DFT results

With HSE, we obtain for NaInTe2 (space group I4/mcm) a calculated smallest direct band-gap energy E_g,dir of 1.59 eV and a density of 5.17 g/cc.
With HSE, we obtain for Tl2GeO3 (space group Cmc2_1) a calculated smallest direct band-gap energy E_g,dir of 2.44 eV, a calculated electronic band gap E_g with SOC included of 2.18 eV, a density of 7.15 g/cc and a ΔE vs. competing phases of 54 meV atom⁻¹.
With vdW-DF3-opt2, we obtain for Li2(NH3)2AsH (space group C2) a calculated smallest direct band-gap energy E_g,dir of 1.77 eV.
Calculations on LiSb3O8 (space group Immm) with HSE yield a calculated smallest direct band-gap energy E_g,dir of 2.36 eV, a calculated electronic band gap E_g with SOC included of 2.37 eV, a density of 6.23 g/cc and a ΔE vs. competing phases of 34 meV atom⁻¹.
In experiments on Sn (α (gray tin), Fd-3m), the band gap is 0.0 eV (zero-gap). Calculations on type-VIII clathrate Sn with r²SCAN+rVV10 yield a calculated smallest direct band-gap energy E_g,dir of 0.98 eV.
Calculations on Hf2(CN2)N2 (space group P-3m1) with HSE yield a calculated smallest direct band-gap energy E_g,dir of 3.84 eV, a density of 8.19 g/cc and a ΔE vs. competing phases of -7 meV atom⁻¹.
Experimentally, SiO2 (P42/mnm) has an optical gap of 8.75 eV (single crystal, 290 K, optical absorption threshold). With HSE, we obtain for SiO2 (space group I4_1/amd) a calculated smallest direct band-gap energy E_g,dir of 9.16 eV.
With HSE, we obtain for CaSnO3 (space group Pnma) a calculated smallest direct band-gap energy E_g,dir of 4.29 eV.
Calculations on Li3GaGeSe5 (space group Cc) with HSE yield a calculated smallest direct band-gap energy E_g,dir of 2.68 eV and a calculated electronic band gap E_g with SOC included of 2.59 eV.
Calculations on CaGd3LuSi3O13 (space group P6_3) with HSE yield a calculated smallest direct band-gap energy E_g,dir of 6.27 eV.
Calculations on Lu2HfO5 (space group Pnma) with HSE yield a calculated smallest direct band-gap energy E_g,dir of 4.96 eV.
As measured, MgGeO3 (Pbca) has an optical gap of 5.68 eV (polycrystal, 295 K, diffuse reflectance). With HSE, we obtain for ilmenite-type MgGeO3 (space group R-3) a calculated smallest direct band-gap energy E_g,dir of 6.08 eV.
Calculations on KGaTi2O6 (space group Cmcm) with HSE yield a calculated smallest direct band-gap energy E_g,dir of 4.91 eV.
Calculations on BaSr2V2O8 (space group R-3m) with r²SCAN yield a calculated smallest direct band-gap energy E_g,dir of 4.26 eV.
With r²SCAN, we obtain for half-Heusler TiCoAs (space group F-43m) a calculated smallest direct band-gap energy E_g,dir of 2.21 eV.
Calculations on RbNa2Sc2InO6 (space group P6_3/mmc) with HSE yield a calculated smallest direct band-gap energy E_g,dir of 4.25 eV, a calculated electronic band gap E_g with SOC included of 4.23 eV, a density of 4.64 g/cc and a ΔE vs. competing phases of 17 meV atom⁻¹.
Calculations on La2O2Te (space group I4/mmm) with HSEsol yield a calculated smallest direct band-gap energy E_g,dir of 3.02 eV, a calculated electronic band gap E_g with SOC included of 2.54 eV, a density of 6.71 g/cc and a ΔE vs. competing phases of -220 meV atom⁻¹.
Calculations on Ag2SiO3 (space group C2/c) with HSE yield a calculated smallest direct band-gap energy E_g,dir of 3.15 eV and a calculated electronic band gap E_g with SOC included of 2.91 eV.
Calculations on Mg4MnO5 (space group I4/m) with HSE yield a calculated smallest direct band-gap energy E_g,dir of 4.35 eV.
With HSE06+D3, we obtain for ordered Mg0.5Zn0.5Te (space group I-42d) a calculated smallest direct band-gap energy E_g,dir of 2.96 eV, a calculated electronic band gap E_g with SOC included of 2.67 eV, a density of 4.81 g/cc and a ΔE vs. competing phases of 47 meV atom⁻¹.
Calculations on Ca3Nb4O12F2 (space group C2/c) with HSE yield a calculated smallest direct band-gap energy E_g,dir of 5.37 eV and a calculated electronic band gap E_g with SOC included of 5.31 eV.
Calculations on DyAlO3 perovskite with HSE (remark: 4f levels left out) yield a calculated smallest direct band-gap energy E_g,dir of 7.46 eV.
With HSE, we obtain for ordered BaAlSn0.5Ge0.5N3 (space group P2_1) a calculated smallest direct band-gap energy E_g,dir of 2.79 eV, a calculated electronic band gap E_g with SOC included of 2.61 eV, a density of 5.74 g/cc and a ΔE vs. competing phases of 98 meV atom⁻¹.
Calculations on LiCaYMg3N4 (space group P3m1) with HSE yield a calculated smallest direct band-gap energy E_g,dir of 3.59 eV.